Calculated properties

Calculations on CaAl2Te4 (P-42m) with SCAN0 yield a calculated lowest direct bandgap of 3.066 eV.
Calculations on tetragonal ordered PbZnSe0.5Te1.5 (#115) with HSE06 yield a calculated lowest direct bandgap of 1.405 eV and a median energy of optical transitions of 3.994 eV.
With HSE06, we obtain for rhombohedral As1 O6 P1 Y2 (#160) (on the lattice of Sc2AsPO6) a calculated lowest direct bandgap of 5.125 eV.
With HSE06, we obtain for MgCd3SeTe3 (P3m1) (-2.4% biaxial strain in the (0001) plane) a calculated lowest direct bandgap of 1.386 eV, a median energy of optical transitions of 5.649 eV, an E_strained − E_unstrained of 9.523 meV per atom and a mean in-plane normal stress in the tension-positive convention of -1.836 GPa.
With rVV10, we obtain for rhombohedral C3H12AlN (#160) a calculated lowest direct bandgap of 5.389 eV.
With r²SCAN, we obtain for Mg3HgZn4Se8 (P3m1) (-1% biaxial strain in the (0001) plane) a calculated lowest direct bandgap of 1.031 eV.
With HSE06, we obtain for monoclinic O9 P2 Ti2 (#14) a calculated lowest direct bandgap of 4.800 eV.
With WC, we obtain for trigonal H2 La2 S1 Te1 (#164) (+3% uniaxial strain along [1-100]) a calculated lowest direct bandgap of 1.643 eV.
Calculations on cubic Cd1 Pb3 Te4 (#215) with LAK yield a calculated lowest direct bandgap of 1.030 eV.
With HSE06+D3(BJ), we obtain for trigonal I7 Nb3 Te1 (#156) (+0.8% uniaxial strain along [11-20]) a calculated lowest direct bandgap of 1.195 eV.
Calculations on cubic Ge1 O2 (#225) with HSE12 yield a calculated lowest direct bandgap of 3.591 eV. Measurements on Ge1 O2 (rutile, P42/mnm) find a band gap of 4.68 eV (10 K, optical absorption).
With GW (G0W0@r2SCAN), we obtain for Mg2GaAl3O8 (R3m) (-2.4% biaxial strain in the (10-10) plane) a calculated lowest direct bandgap of 6.935 eV.